First-principles data

DFT-r2SCAN gives RbNa<sub>2</sub>F<sub>3</sub> (Immm) a static dielectric constant ε<sub>0</sub> of 5.8.
DFT-r2SCAN predicts that RbAg<sub>3</sub>Te<sub>2</sub> (P-3m1) (-0.8% biaxial strain in the (0001) plane) has a unit-cell parameter a of 5.868 Å, a c-axis lattice parameter of 7.335 Å, a D<sub>calc</sub> of 5.044 g cm⁻³, an average distance from each atom to its closest neighbor of 2.859 Å, a minimum first-shell distance around Rb of 3.741 Å and a d<sub>max</sub> from Rb to its first coordination shell of 3.741 Å.
DFT-HSE06 predicts that Ti<sub>3</sub>TaC<sub>2</sub> (R-3m) has a theoretical E<sub>g</sub> of 0.00 eV.
DFT-PBEsol gives CaMg<sub>2</sub>Sb<sub>2</sub> (P-3m1) (+2% biaxial strain in the (0001) plane) a directionally averaged hole effective mass (harmonic mean) of 0.194 m₀, an E<sub>strain</sub> of 6.370 meV atom⁻¹ and a mean in-plane stress (negative in compression) of 1.795 GPa.
DFT-PBEsol gives Ti<sub>4</sub>Ir<sub>3</sub>RhSb<sub>4</sub> (P-43m) a directionally averaged hole effective mass (harmonic mean) of 0.611 m₀, a modulus of rigidity (Hill average) of 66.43 GPa, a VRH Young's modulus of 176.2 GPa, a highest Γ-point phonon frequency of the simulation cell of 280.9 cm^-1, a mixing enthalpy with respect to F-43m TiRhSb and F-43m TiIrSb of -0.033 meV atom⁻¹ and a Poisson's ratio (Hill) of 0.326.
DFT-r2SCAN gives Sr<sub>3</sub>Ca<sub>3</sub>GeO<sub>8</sub> (C2/m) a ⟨ε<sub>∞</sub>⟩ of 3.404 and an orientationally averaged refractive index in the long-wavelength limit of 1.845.
rSCAN predicts that SrSc<sub>2</sub>TiO<sub>6</sub> (P-3m1) (on the lattice of SrSc2HfO6) has a theoretical direct gap E<sub>g</sub>,dir of 2.185 eV.
rVV10 gives Hg7S3Te4 (Imm2) (remark: doubtful: it includes the strain energy of another functional's geometry) an E<sub>f</sub> of -0.07 eV atom⁻¹.
DFT-r2SCAN gives Ba<sub>3</sub>BPO<sub>3</sub> (P6<sub>3</sub>/mmc) an E<sub>f</sub> of -2.50 eV atom⁻¹.
MS2 gives RhCu (R-3m) an E<sub>f</sub> of 0.09 eV atom⁻¹.
DFT-r2SCAN predicts that NiCu<sub>4</sub> (I4/m) has a frequency of the lowest Γ-point optical mode (negative values denote imaginary frequencies) of 168.3 cm^-1.
DFT-r2SCAN predicts that In<sub>2</sub>AlGaSe<sub>4</sub> (P1) has a bulk modulus of 17 GPa.
DFT-PBEsol predicts that ZnHgSeTe (P3m1) has a bulk modulus of 49 GPa.
TM predicts that Cu3TaS4 (P-43m) has an E<sub>f</sub> of -0.45 eV atom⁻¹.
DFT (LDA) gives CaZn<sub>2</sub>Ga<sub>4</sub> (I4/mmm) a density of states within about 0.2 eV of the Fermi energy of 0.286 states/eV per atom.
MS-B86bl predicts that WHfS<sub>4</sub> (P-6m2) has a density of states within about 0.2 eV of the Fermi energy of 0.205 states/eV per atom.
DFT (LDA) predicts that Cs3Li3P2 (R-3m) (remark: without LO-TO splitting) has a highest Γ-point phonon frequency of 545 cm^-1.
DFT-r2SCAN gives NbAuAl<sub>2</sub> (P4/mmm) (+2% biaxial strain in the (100) plane) a theoretical E<sub>g</sub> of 0.00 eV.
DFT-PBEsol predicts that Ta<sub>3</sub>C<sub>2</sub>Si (P6<sub>3</sub>/mmc) has a phonon resistivity ρ<sub>ph</sub> perpendicular to c at T = 300 K of 40.71 micro-ohm cm, a 300 K lattice-scattering resistivity along c of 33.88 micro-ohm cm, an electron-phonon coupling constant λ of 0.772 and a 300 K electron mean free path of 3.380 nm.
DFT-HSE06 gives LiCd<sub>2</sub>InSe<sub>4</sub> (I-42m) an E<sub>f</sub> of -0.89 eV atom⁻¹.
DFT-PBEsol gives ZrNbW<sub>2</sub>Ge<sub>2</sub> (P4mm) a c-axis resistivity–mean free path product of 18.02 10⁻¹⁶ Ω m².
revPBE0 gives Sc2Te3 (Immm) a theoretical direct gap E<sub>g</sub>,dir of 2.050 eV.
DFT-r2SCAN gives MoN (P6<sub>3</sub>/mmc) (-1.2% biaxial strain in the (10-10) plane) (remark: without LO-TO splitting) a highest Γ-point phonon frequency of 626 cm^-1.
DFT-HSE06 predicts that W<sub>3</sub>Ru (Pm-3n) has a V/N of 15.3 Å³ per atom.
SevenNet-0 (machine-learned potential) gives Ga4AlSb3As2 (Imm2) an E<sub>f</sub> of -0.22 eV atom⁻¹.
DFT-HSE06 gives SnZnSe<sub>2</sub> (P6<sub>3</sub>mc) a CBM effective mass of 0.38 m₀.
SevenNet-0+D3(BJ) (machine-learned potential) predicts that cubic perovskite CsCdCl<sub>3</sub> (remark: without LO-TO splitting) has a highest Γ-point phonon frequency of 210 cm^-1.
rVV10 gives GaAlSe3 (Cmc21) a bulk modulus of 38 GPa.
DFT-r2SCAN predicts that Cu<sub>2</sub>CdPbS<sub>2</sub>Se<sub>2</sub> (C2) (+3.6% shear strain between [010] and [100]) has an average distance from each atom to its closest neighbor of 2.395 Å, a minimum first-shell distance around Se of 2.439 Å and a d<sub>max</sub> from Se to its first coordination shell of 2.709 Å.
DFT-r2SCAN predicts that Mg<sub>2</sub>CdZn<sub>3</sub>Te<sub>6</sub> (P3m1) has a unit-cell parameter a of 4.445 Å, a c-axis lattice parameter of 21.97 Å, a D<sub>calc</sub> of 4.959 g cm⁻³, an average distance from each atom to its closest neighbor of 2.706 Å, a minimum first-shell distance around Mg of 2.759 Å and a d<sub>max</sub> from Mg to its first coordination shell of 2.791 Å.
DFT-PBEsol predicts that NaBaAs (F-43m) has a theoretical E<sub>g</sub> of 0.92 eV.
DFT (LDA) predicts that HfSiO4 (I41/amd) has an E<sub>f</sub> of -3.55 eV atom⁻¹. In the lab, HfSiO4 (I41/amd) shows a formation enthalpy of -2050 kJ/mol (powder, 298 K, drop solution calorimetry).